Calculated properties

- AgGaSeS (No. 24): GW (G0W0 from r²SCAN) calculated direct band gap 2.14 eV, calculated SOC-corrected band gap 2.12 eV, calculated direct band gap with SOC 2.12 eV; vs measured: AgGaSeS (alloy, I-42d): band gap 2.33 eV (nanostructure, UV-vis absorption edge extrapolation)
- Cu2GaAlTe4 (I-42m): GW (G0W0 from r²SCAN) calculated direct band gap 1.29 eV, calculated SOC-corrected band gap 1.07 eV, calculated direct band gap with SOC 1.13 eV; vs measured: Cu2GaAlTe4 (alloy, I-42d): band gap 1.42 eV (nanostructure), band gap 1.45 eV (nanostructure)
- Rb<sub>8</sub>I<sub>4</sub>Br<sub>3</sub> (No. 12): HSE calculated direct band gap 0.81 eV, calculated SOC-corrected band gap 0.61 eV
- CuIn<sub>3</sub>P<sub>2</sub>Te<sub>2</sub> (No. 115): GW (G0W0 from r²SCAN) calculated direct band gap 0.76 eV, calculated SOC-corrected band gap 0.64 eV, calculated direct band gap with SOC 0.64 eV
- Cu2CdGeTeSe3 (Cm): GW (G0W0 from HSE06) calculated direct band gap 1.05 eV, calculated SOC-corrected band gap 0.99 eV, calculated direct band gap with SOC 0.99 eV
- RhSbS (No. 198): GW (G0W0 from r²SCAN) calculated direct band gap 1.64 eV, calculated SOC-corrected band gap 1.29 eV, calculated direct band gap with SOC 1.58 eV
- Rb2PaF7 (C2/c): GW (G0W0 from r²SCAN) calculated direct band gap 8.28 eV, calculated SOC-corrected band gap 7.93 eV, calculated direct band gap with SOC 7.93 eV
- LaCeCu2O2Te2 (Pm): r²SCAN calculated direct band gap 0.57 eV, calculated SOC-corrected band gap 0.54 eV
- Ba<sub>6</sub>GeP<sub>2</sub> (No. 12): HSE calculated direct band gap 0.64 eV
- cobalt tungsten chloride (CoW<sub>2</sub>Cl<sub>10</sub>) (No. 9): HSE calculated direct band gap 0.46 eV
- sulvanite Cu<sub>3</sub>NbS<sub>4</sub> (No. 215), geometry optimized with r2SCAN: G0W0 from r²SCAN, plus r²SCAN's shift by spin-orbit coupling calculated direct band gap 3.18 eV
- barium silver arsenide (BaAgAs) (No. 194): GW (G0W0 from r²SCAN) calculated direct band gap 0.71 eV, calculated SOC-corrected band gap 0.66 eV, calculated direct band gap with SOC 0.66 eV
- BaCuSeF (No. 129), geometry optimized with r2SCAN: G0W0 from r²SCAN calculated direct band gap 2.91 eV; vs measured: band gap 3.0 eV (298 K, bulk sample, undoped)
- sodium lithium mercury fluoride (NaLi<sub>2</sub>HgF<sub>8</sub>) (No. 10): r²SCAN calculated direct band gap 1.21 eV, calculated SOC-corrected band gap 1.12 eV
- copper zinc gallium telluride (CuZn<sub>2</sub>GaTe<sub>4</sub>) (No. 121): GW (G0W0 from r²SCAN) calculated direct band gap 1.89 eV, calculated SOC-corrected band gap 1.69 eV, calculated direct band gap with SOC 1.69 eV
- α-V<sub>2</sub>O<sub>5</sub> (No. 59), geometry from r2SCAN plus rVV10 nonlocal correlation: G0W0 from HSE06 calculated direct band gap 3.93 eV; vs measured: smallest direct gap 2.3 eV (powder, diffuse reflectance)
- Cu<sub>3</sub>PSe<sub>2</sub>S<sub>2</sub> (No. 31): GW (G0W0 from r²SCAN) calculated direct band gap 1.48 eV, calculated SOC-corrected band gap 1.47 eV, calculated direct band gap with SOC 1.47 eV
- francium iron chloride (Fr<sub>2</sub>Fe<sub>2</sub>Cl<sub>7</sub>) (No. 8): HSE calculated direct band gap 1.98 eV
- FeAl2S4 (Fd-3m): HSE calculated direct band gap 2.61 eV
- iron phosphide (FeP<sub>4</sub>) (No. 20): GW (G0W0 from r²SCAN) calculated direct band gap 1.47 eV, Z(VBM) 0.71, Z factor at the conduction band edge 0.74; vs measured: FeP4 (monoclinic, P21/c): band gap 0.32 eV (300 K, thermal gap, twice the resistivity activation energy, resistivity vs temperature)
- potassium lithium copper fluoride (KLiCuF<sub>6</sub>) (No. 12): HSE calculated direct band gap 0.92 eV
- CaLaMgTaO6 (Pc): GW (G0W0 from r²SCAN) calculated direct band gap 6.52 eV, calculated SOC-corrected band gap 6.44 eV, calculated direct band gap with SOC 6.47 eV
- PbVO<sub>3</sub>Cl (No. 62), geometry from r2SCAN plus rVV10 nonlocal correlation: evGW0 calculated direct band gap 4.21 eV; vs measured: band gap 2.25 eV (powder, diffuse reflectance)
- wolframite-type FeWO<sub>4</sub>, lattice parameters and atomic positions from r2SCAN+U: B3LYP calculated direct band gap 2.53 eV